First-principles data

At the G0W0@r2SCAN (with r2SCAN's spin-orbit coupling added) level, CdZn₂BeTe₄ [Pmn2₁] shows a theoretical least direct gap by G0W0 with spin-orbit coupling of 2.59 eV and a theoretical excess of the least direct gap over the band gap by G0W0 with spin-orbit coupling of 0.00 eV.
At the a learned potential, on slabs that it relaxed and DFT didn't level, NaLiSr₄Co₁₆Al₁₂Si₄ [P4/mmm] shows a mean surface energy of the equilibrium shape, from slabs that a learned potential relaxed and DFT didn't of 0.77 J/m², a share of the equilibrium shape on its main form of face, from slabs that a learned potential relaxed and DFT didn't of 71 %, a flatness of the equilibrium shape, from slabs that a learned potential relaxed and DFT didn't of 4.81, an elongation of the equilibrium shape, from slabs that a learned potential relaxed and DFT didn't of 1 and a sphericity of the equilibrium shape, from slabs that a learned potential relaxed and DFT didn't of 0.63.
At the HSE06 level, K2TiO2(O2) [Pbcn] shows a net magnetic moment of 0.00 μB/atom.
According to r2SCAN+rVV10, Cd₂Be₃Se₄S [P1] has a density of 4.90 g/cm³, an energy above competing phases of 49 meV/atom and a cohesive energy of 3.68 eV/atom.
At the r2SCAN+rVV10 level, 4Hb-tantalum(IV) selenide [P6₃/mmc] shows a volume of 22.0 Å³/atom. In the lab, it shows a volume of 21.75 Å³/atom (diffraction).
At the r²SCAN level, YGe₃ [P6₃/mcm] shows a volume of 23.0 Å³/atom.
According to r²SCAN, U₃Pt₄ [R3̄] has a density of 16.72 g/cm³, an energy above competing phases of 18 meV/atom, a cohesive energy of 6.47 eV/atom and a states at Fermi level of 1.33 per eV per atom.
At the r²SCAN level, TlScSiS₄ [P2₁] shows a formation energy of -1.24 eV/atom.